Simulation summary

1. trigonal Ca₃Ag₂Zn₂P₄ (#164): hybrid DFT (HSE06) volume per atom 20 A^3/atom
2. monoclinic FeCr₂S₄ (#12): DFT (r2SCAN) volume per atom 17 A^3/atom; vs experiment: FeCr2S4 (Fd-3m): volume = 17.83 Å³/atom (diffraction)
3. triclinic Cu₂Mg₃O₂(AsO₄)₂ (#2): r2SCAN+U volume per atom 12 A^3/atom
4. orthorhombic LiZn₂F₅ (#63): DFT (r2SCAN) volume per atom 12 A^3/atom
5. orthorhombic Mn₂FeO₅ (#63): r2SCAN+rVV10 volume per atom 11 A^3/atom
6. Bi2FeO6 (C2/c): DFT (r2SCAN) volume per atom 14 A^3/atom
7. hexagonal Fe₃GaGe₂ (#191): DFT (r2SCAN) volume per atom 15 A^3/atom
8. hexagonal SrTa₄O₁₁ (#182): hybrid DFT (HSE06) volume per atom 13 A^3/atom; vs experiment: volume = 13.05 Å³/atom (295 K, diffraction)
9. hexagonal ZrIrSn (#189): DFT (r2SCAN) volume per atom 19 A^3/atom; vs experiment: volume = 18.88 Å³/atom (diffraction)
10. LaCF (C2/m): rev-vdW-DF2 volume per atom 16 A^3/atom
11. cubic Cu₂ZrIn (#225): DFT (r2SCAN) volume per atom 16 A^3/atom; vs experiment: volume = 16.15 Å³/atom (diffraction)
12. PrPd2Au4 (I4/mmm): DFT (r2SCAN) volume per atom 19 A^3/atom